First-principles data

Calculations on KTlO<sub>2</sub> in P-3m1, No. 164 with DFT (PBEsol) yield an elastic tensor component C<sub>13</sub> of 27.69 GPa, an elastic tensor component C<sub>33</sub> of 172.1 GPa, an elastic tensor component C<sub>44</sub> of 16.58 GPa, a Poisson's ratio (Voigt–Reuss–Hill average) of 0.332, a polycrystalline longitudinal elastic wave velocity v<sub>l</sub> of 4.022 km s⁻¹ and a v<sub>t</sub> (polycrystal) of 2.017 km s⁻¹.
With DFT-LDA, we obtain for Ru<sub>3</sub>GeSi<sub>2</sub> in P4/mmm, No. 123 a DOS near E<sub>F</sub> (about ±0.2 eV) of 0.155 states/eV per atom.
With MACE-MPA-0 (machine-learned potential), we obtain for SrSc<sub>2</sub>HfO<sub>6</sub> in R3, No. 146 an elastic tensor component C<sub>44</sub> of 59.91 GPa, a Poisson's ratio (Voigt–Reuss–Hill average) of 0.292, a polycrystalline longitudinal elastic wave velocity v<sub>l</sub> of 6.262 km s⁻¹, a v<sub>t</sub> (polycrystal) of 3.392 km s⁻¹ and a θ<sub>D</sub>^el of 476.6 K.
With DFT (PBEsol), we obtain for ScLaPt<sub>2</sub>Al<sub>2</sub> in P-3m1, No. 164 (at 12 GPa) a DOS near E<sub>F</sub> (about ±0.2 eV) of 0.508 states/eV per atom.
With HSE06 hybrid DFT, we obtain for MoNi<sub>6</sub>Zn in P4/mmm, No. 123 a B<sub>0</sub> of 211 GPa.
With PET-OMat-S (machine-learned potential), we obtain for PtPd<sub>2</sub> in Cmcm, No. 63 (-1.5% [001] uniaxial strain) (remark: without LO-TO splitting) a highest optical phonon frequency at Γ of 208 cm^-1.
With vdW-DF, we obtain for Ca<sub>2</sub>FeN<sub>2</sub> in C2/m, No. 12 (remark: not the ground state; doubtful: it includes the strain energy of another functional's geometry) an E<sub>f</sub> of -0.96 eV per atom.
With r²SCAN+rVV10, we obtain for SnPbSi<sub>2</sub>Se<sub>6</sub> in P312, No. 149 (remark: doubtful: the gap is so narrow that the bands may be inverted) a CBM effective mass of 0.41 m₀.
With HSE06 hybrid DFT, we obtain for CaZnSi<sub>2</sub> in R-3m, No. 166 (lattice fixed to that of CaZnGa<sub>2</sub>) a calculated band gap E<sub>g</sub> of 0.00 eV.
With HISS, we obtain for Sc<sub>2</sub>Ag<sub>3</sub> in I4/mmm, No. 139 a calculated band gap E<sub>g</sub> of 0.00 eV.
Calculations on ferroelectric orthorhombic hafnium oxide (-1% [010] uniaxial strain) with r2SCAN meta-GGA yield an average volume per atom of 10.9 Å^3/atom. In the lab, unstrained HfO2 (P21/c) shows a volume of 11.53 Å³/atom (diffraction).
Calculations on Zn4SSeTe2 in Cm (+3% uniaxial strain along [010], other dimensions held) with DFT-LDA yield an E<sub>strain</sub> of 6.830 meV atom⁻¹ and a σ<sub>uniaxial</sub> (tensile > 0) of 2.995 GPa.